DFT results

PBE+D3(BJ) predicts that Ga₂AlB₃N₃P₃ (space group P6̄2m, hexagonal) has a shear modulus (Hill average) of 45.71 GPa, a Young's modulus (Hill average) of 115.4 GPa, a highest zone-centre vibration of the computed cell of 981.0 cm⁻¹, an energy of mixing from AlBNP and GaBNP in the P-6m2 structure of -0.888 meV/atom and a Poisson's ratio (Hill average) of 0.262.
PET-OMAD-S (machine-learned potential) gives SnCu₂Ag (space group Pmn2₁, orthorhombic) a shear modulus (Hill average) of 32.46 GPa and a Young's modulus (Hill average) of 88.44 GPa.
PET-MAD-S 1.6 (machine-learned potential) predicts that VTa₂Si₆ (space group C222, orthorhombic) has a shear modulus (Hill average) of 138.8 GPa and a Young's modulus (Hill average) of 327.2 GPa.
PET-OMat-S (machine-learned potential) predicts that VTaSe₈ (space group P422, tetragonal) has a shear modulus (Hill average) of 31.29 GPa, a Young's modulus (Hill average) of 76.98 GPa, an elastic constant C11 of 106.6 GPa, an elastic constant C12 of 25.04 GPa, an elastic constant C13 of 19.26 GPa and an elastic constant C33 of 90.02 GPa.
Experimentally, Bi2Se3 (R-3m) has a Young's modulus of 58.6 GPa (film, polycrystalline, (00l)-textured, nanoindentation). PBE+D3(BJ) gives Bi₂Se₃ (space group C2/m, monoclinic) a shear modulus (Hill average) of 23.82 GPa and a Young's modulus (Hill average) of 59.18 GPa.
PBE gives Ga₃InAs₂Sb₂ (space group Fmm2, orthorhombic) a shear modulus (Hill average) of 29.47 GPa, a Young's modulus (Hill average) of 73.53 GPa, a highest zone-centre vibration of the computed cell of 227.7 cm⁻¹, an energy of mixing from In2AsSb and Ga2AsSb in the P-4m2 structure of 8.584 meV/atom, a Poisson's ratio (Hill average) of 0.248 and a Vickers hardness (empirical estimate) of 4.450 GPa.
PET-OMat-S (machine-learned potential) gives In6PAs3Sb2 (space group P3m1) a shear modulus (Hill average) of 17.53 GPa, a Young's modulus (Hill average) of 47.28 GPa, an elastic constant C11 of 77.36 GPa, an elastic constant C12 of 35.99 GPa, an elastic constant C13 of 43.36 GPa and an elastic constant C33 of 68.09 GPa.
PET-OMat-S+D3(BJ) (machine-learned potential) gives Sn₂Si₃C₄Ge (space group P1, triclinic) a shear modulus (Hill average) of 101.0 GPa, a Young's modulus (Hill average) of 246.1 GPa, a highest zone-centre vibration of the computed cell of 759.5 cm⁻¹ and an energy of mixing from Si5C4Ge and Sn5C4Ge in the I-4 structure of 37.73 meV/atom.
PET-OMat-S (machine-learned potential) gives BiSnCuAu (space group P3m1, trigonal) a shear modulus (Hill average) of 15.51 GPa, a Young's modulus (Hill average) of 43.31 GPa, an elastic constant C11 of 87.02 GPa, an elastic constant C12 of 64.34 GPa, an elastic constant C13 of 54.11 GPa and an elastic constant C33 of 107.5 GPa.
PET-OMat-S (machine-learned potential) gives Zr3SiC4 (space group P63mc) a shear modulus (Hill average) of 57.79 GPa, a Young's modulus (Hill average) of 155.0 GPa, an elastic constant C11 of 239.6 GPa, an elastic constant C12 of 172.9 GPa, an elastic constant C13 of 95.23 GPa and an elastic constant C33 of 261.6 GPa.
MACE-MPA-0 (machine-learned potential) gives Ga₄P₂AsSb (space group P3m1, trigonal) a shear modulus (Hill average) of 33.35 GPa, a Young's modulus (Hill average) of 85.42 GPa, an elastic constant C11 of 103.3 GPa, an elastic constant C12 of 42.62 GPa, an elastic constant C13 of 38.30 GPa and an elastic constant C33 of 143.2 GPa.
Measurements on GaN (F-43m) find a C11 of 285 GPa (4.7 K, picosecond acoustics). Measurements on GaN (F-43m) find a Young's modulus of 293 GPa (film, Berkovich nanoindentation), a C12 of 149 GPa (film, 515 nm, 295 K, surface Brillouin scattering) and a C44 of 157.7 GPa (film, 515 nm, 295 K, surface Brillouin scattering). Measurements on GaN (P63mc) find a shear modulus of 118 GPa. Measurements on GaN (wurtzite, P63mc) find a Poisson's ratio of 0.23. PET-MAD-S 1.6 (machine-learned potential) gives zinc-blende GaN a shear modulus (Hill average) of 110.1 GPa, a Young's modulus (Hill average) of 276.6 GPa, an elastic constant C11 of 273.9 GPa, an elastic constant C12 of 147.1 GPa, an elastic constant C44 of 159.2 GPa and a Poisson's ratio (Hill average) of 0.257.
r²SCAN+D3(BJ)-ATM predicts that normal spinel SnZn₂O₄ (space group Fd3̄m, cubic) has a shear modulus (Hill average) of 53.79 GPa, a Young's modulus (Hill average) of 146.6 GPa, an elastic constant C11 of 215.1 GPa, an elastic constant C12 of 158.7 GPa, an elastic constant C44 of 82.78 GPa and a Poisson's ratio (Hill average) of 0.362.
LDA predicts that AlGa₂P₂As (space group P3m1, trigonal) has a shear modulus (Hill average) of 49.50 GPa, a Young's modulus (Hill average) of 124.2 GPa, an elastic constant C11 of 159.1 GPa and an elastic constant C12 of 50.96 GPa.
MACE-MPA-0 (machine-learned potential) gives Cd₇ZnTe₈ (space group P3m1, trigonal) a shear modulus (Hill average) of 12.59 GPa, a Young's modulus (Hill average) of 33.69 GPa, a highest zone-centre vibration of the computed cell of 151.2 cm⁻¹, an energy of mixing from CdTe and ZnTe in the P63mc structure of 3.950 meV/atom, a Poisson's ratio (Hill average) of 0.338 and a longitudinal speed of sound in a polycrystal of 3.081 km/s.
MACE-MPA-0 (machine-learned potential) predicts that Zn₃Mg₃S₂Se₃Te (space group Pm, monoclinic) has a shear modulus (Hill average) of 19.15 GPa, a Young's modulus (Hill average) of 50.81 GPa, a highest zone-centre vibration of the computed cell of 308.3 cm⁻¹, an energy of mixing from Zn6S2Se3Te and Mg6S2Se3Te in the Pm structure of 15.30 meV/atom, a Poisson's ratio (Hill average) of 0.327 and a longitudinal speed of sound in a polycrystal of 4.406 km/s.
MACE-MPA-0 (machine-learned potential) gives Mo₂W₃Nb₂ (space group Fmm2, orthorhombic) a shear modulus (Hill average) of 97.96 GPa, a Young's modulus (Hill average) of 264.0 GPa and a Poisson's ratio (Hill average) of 0.347.
PET-MAD-S 1.6 (machine-learned potential) predicts that Ga₂InAlSb₂As₂ (space group Pm, monoclinic) has a shear modulus (Hill average) of 30.43 GPa, a Young's modulus (Hill average) of 76.97 GPa, a highest zone-centre vibration of the computed cell of 328.8 cm⁻¹ and an energy of mixing from AlInGa2Sb4 and AlInGa2As4 in the Pm structure of 24.92 meV/atom.
PET-OMat-S (machine-learned potential) gives Co₂NiSiGe (space group P6̄m2, hexagonal) a shear modulus (Hill average) of 66.35 GPa, a Young's modulus (Hill average) of 177.5 GPa, an elastic constant C11 of 270.1 GPa, an elastic constant C12 of 179.5 GPa, an elastic constant C13 of 109.8 GPa and an elastic constant C33 of 300.8 GPa.
MACE-MPA-0+D3(BJ) (machine-learned potential) gives In₃Al₅O₁₂ (space group P1, triclinic) a shear modulus (Hill average) of 104.3 GPa, a Young's modulus (Hill average) of 267.2 GPa, a highest zone-centre vibration of the computed cell of 715.8 cm⁻¹, an energy of mixing from In2O3 and Al2O3 in the Pbcn structure of 27.24 meV/atom, a Poisson's ratio (Hill average) of 0.281 and a longitudinal speed of sound in a polycrystal of 7.689 km/s.
PET-OMat-S (machine-learned potential) gives Al₄Cu₅Ir (space group C2/m, monoclinic) a shear modulus (Hill average) of 29.41 GPa, a Young's modulus (Hill average) of 81.63 GPa, a Poisson's ratio (Hill average) of 0.388, a longitudinal speed of sound in a polycrystal of 4.689 km/s, a transverse speed of sound in a polycrystal of 2.006 km/s and an elastic Debye temperature of 279.8 K.
MACE-MPA-0 (machine-learned potential) predicts that ZnMgSiO₄ (space group Imma, orthorhombic) has a shear modulus (Hill average) of 87.67 GPa, a Young's modulus (Hill average) of 224.0 GPa, a Poisson's ratio (Hill average) of 0.277, a longitudinal speed of sound in a polycrystal of 8.104 km/s, a transverse speed of sound in a polycrystal of 4.497 km/s and an elastic Debye temperature of 693.5 K.
Stillinger-Weber (force field) predicts that Cd₄ZnS₄Te (space group I4̄m2, tetragonal) has a shear modulus (Hill average) of 30.23 GPa, a Young's modulus (Hill average) of 78.15 GPa, an elastic constant C11 of 113.7 GPa, an elastic constant C12 of 34.24 GPa, an elastic constant C13 of 44.30 GPa and an elastic constant C33 of 92.69 GPa.
MACE-MPA-0 (machine-learned potential) gives Zr₄Hf₈Lu₃Y (space group P6̄m2, hexagonal) a shear modulus (Hill average) of 39.81 GPa, a Young's modulus (Hill average) of 102.1 GPa, an elastic constant C11 of 137.7 GPa, an elastic constant C12 of 64.65 GPa, an elastic constant C13 of 42.42 GPa and an elastic constant C33 of 130.4 GPa.